First-principles data

When a 2D form of 3R-NbS₂ (number of layers: 3) is calculated with LDA, the density of states within about 0.2 eV of the Fermi energy is 0.905 states/eV per atom.
When K₂MgZnF₆ (Fm3̄m, cubic) is calculated with LDA (remark: doubtful), the hole eff. mass (directional harmonic avg.) is 3.494 m0.
We ran GGA-PBE on rutile (TiO₂) and found that its formation energy is -3.04 eV/atom. When it is measured, the formation enthalpy is -945 kJ/mol (rutile, 298 K).
When CoCuAl (I4mm, tetragonal) is calculated with PET-OMat-S (machine-learned potential), the bulk modulus is 152 GPa.
When the Ga_Si defect (site 1 of 2) in WMoSi₂C₄ (P3m1, trigonal) (substitution level 1/8) is calculated with GGA-PBEsol, the density of states within about 0.4 eV of the Fermi energy is 0.395 states/eV per atom.
When L12 PtNi₃(111) (Pm3̄m, cubic) (t_film = 10.6 Å) is calculated with PW91, the vacuum work function is 4.95 eV.
We ran PET-MAD-S 1.6 (machine-learned potential) on the Ga_In defect in Sc₃InN₄ (C2/m, monoclinic) (substitution level 1/4) and found that its substitution energy is -0.28 eV.
When the P_Se defect (next to 3 Mg and 1 Zn) in MgZnSe₂ (R3m, rhombohedral) (x_P = 25%) is calculated with r2SCAN+D3(BJ), the computed largest spacing between adjacent energy levels near the Fermi level is 1.699 eV and the computed HOMO-LUMO energy gap ΔEHL is 0.000 eV.
When Hf₂Zr₄C₃N₃(100) (C2/m, monoclinic) (t_film = 9.8 Å) is calculated with GGA-PBE, the surface formation energy is 3.11 J/m^2.
When Zn₂SSe(101̄0) (P6₃mc, hexagonal) (t_film = 6.7 Å) is calculated with PET-OMat-S (machine-learned potential), the surface formation energy is 0.38 J/m^2.
When SiO2 (P6222) is calculated with MACE-MPA-0 (machine-learned potential), the mean atomic volume is 14.0 Å³/atom. When it is measured, the volume is 13.23 Å³/atom (diffraction).
When hcp Ni(101̄0) (P6₃/mmc, hexagonal) (t_film = 10.6 Å) is calculated with LDA, the density of states within about 0.2 eV of the Fermi energy is 1.925 states/eV per atom, the DOS spin polarization near EF is -81.42 % and the largest atomic spin magnetic moment is 0.684 Bohr magnetons.
We ran WC on D022 VPd₃(100) (t_film = 5.7 Å) and found that its vacuum work function is 4.52 eV.
When Hg₃Zn₃Te₄Se₂ (Cm, monoclinic) is calculated with PET-MAD-S 1.6 (machine-learned potential), the formation energy is -0.42 eV/atom.
We ran GGA-PBE on Al₆As₅P (P31m, trigonal) and found that its mean atomic volume is 23.0 Å³/atom.
We ran PBEsol+D3 on a (110) film of AlSb (about 9 Å thick) and found that its ionisation energy is 4.93 eV.
We ran GGA-PBE on a 2D form of BiSbSe₂Te and found that its computed energy band gap is 0.86 eV.
When the Ti_Na defect in CuAu-type NaBi (substitution level 1/16) is calculated with r²SCAN, the density of states within about 0.4 eV of the Fermi energy is 0.336 states/eV per atom, the DOS spin polarization near EF is 14.35 %, the total spin moment per cell is 1.511 Bohr magnetons and the largest atomic spin magnetic moment is 1.514 Bohr magnetons.
We ran r²SCAN on LaAlH₆(112̄0) (R3̄m, rhombohedral) (t_film = 9.7 Å) and found that its ionisation energy is 5.53 eV.
When Si₂CGe(112̄0) (P3m1, trigonal) (t_film = 3.5 Å) is calculated with optB86b-vdW, the CBM depth below vacuum is 4.50 eV.
When AlIn3N4 (P-43m) is calculated with r²SCAN, the mean atomic volume is 14.1 Å³/atom.
We ran GGA-PBEsol on In₂Ga₂P₃As (Amm2, orthorhombic) and found that its computed energy band gap is 0.56 eV.
We ran SevenNet-l3i5 (machine-learned potential) on the (10-10) surface of BaCa2F6 (P-3m1) (10.5 Å film) and found that its surface formation energy is 0.49 J/m^2.
We ran PET-OMAD-S (machine-learned potential) on PbSi₃C₃Sn (Pm, monoclinic) and found that its formation energy is 0.27 eV/atom.